First-principles data

aragonite-type SrCO3(001) slab, 12.6-Å-thick slab; PBEsol; E_vac − E_VBM: 4.5 eV
wurtzite MgTe(10-10) slab, 11.9-Å-thick slab; HSE06@PBE; E_vac − E_VBM: 6.3 eV
bismuth telluride (Bi2Te3), ultrathin sheet; PBE; E_vac − E_VBM: 5.4 eV
molybdenum sulfide (MoS2), ultrathin sheet; PBEsol; E_vac − E_VBM: 6.0 eV
Bi2Sb4Se9, ultrathin sheet; PBE+D3(BJ); E_vac − E_VBM: 5.5 eV
Cd2AsI (space group #156), ultrathin sheet, 1L; PBE+D3(BJ); E_vac − E_VBM: 4.2 eV
hexagonal LaCl3 (space group P63/m), (0001) surface, 4.4 Å film; HSE06; E_vac − E_VBM: 9.2 eV
ordered Ge0.5Si0.5O2(100) slab (space group #31), 7.0-Å-thick slab; PBE+D3(BJ); E_vac − E_VBM: 7.0 eV
AgBi2S3Br (space group P21/m), (010) surface, 10.0 Å film; rSCAN; E_vac − E_VBM: 5.5 eV
Si2CGe (space group P3m1), (11-20) surface, 6.8 Å film; PBE; E_vac − E_VBM: 4.5 eV
ordered Sc0.6In0.4N(110) slab (space group #139), 4.5-Å-thick slab; PBEsol; E_vac − E_VBM: 4.1 eV
Sb2Se2Te (space group R3m), sheet, 3 layers; PBE+D3(BJ) (remark: doubtful); E_vac − E_VBM: 4.3 eV
Sc4InN5 (space group C2/m), (110) surface, 12.1 Å film; PBEsol; E_vac − E_VBM: 4.0 eV
HfGeO4(100) slab (space group #65), 9.8-Å-thick slab; PBE; E_vac − E_VBM: 7.7 eV
lead tin selenide (PbSn4Se5) (space group #139), (100) face, 4.2-Å-thick slab; r2SCAN+rVV10; E_vac − E_VBM: 4.9 eV
ordered Mg0.5Zn0.5O(11-20) slab (space group #156), 4.9-Å-thick slab; r2SCAN+rVV10; E_vac − E_VBM: 5.8 eV
SnZrS2Se2 (space group #10), ultrathin sheet, 1L; r2SCAN+rVV10+SOC; E_vac − E_VBM: 6.4 eV
3C-GaP(110) slab, 15.6-Å-thick slab; HSE06@PBE; E_vac − E_VBM: 5.7 eV [expt.: ionisation energy = 6.01 eV ((110) face)]
ordered Mg0.25Cd0.75O(010) slab (space group #38), 8.7-Å-thick slab; optB88-vdW (remark: doubtful: the cells may differ in a second way, such as a distortion that only some of them made, so their differences needn't come from the stated change); E_vac − E_VBM: 5.6 eV
hexagonal CdTe(10-10) slab, 15.9-Å-thick slab; PBEsol; E_vac − E_VBM: 5.3 eV [expt.: CdTe (F-43m): ionisation energy = 5.72 eV]
Si (space group Ia-3), (110) surface, 7.0 Å film, hydrogen-capped; HSE06; E_vac − E_VBM: 5.1 eV
ordered K0.5Na0.5F(11-20) slab (space group #166), 7.0-Å-thick slab; PBEsol; E_vac − E_VBM: 5.9 eV
chromium chloride (CrCl3), ultrathin sheet; r2SCAN; E_vac − E_VBM: 7.3 eV
ordered Mg0.5Zn0.5Se(10-10) slab (space group #186), 7.2-Å-thick slab; LDA; E_vac − E_VBM: 6.2 eV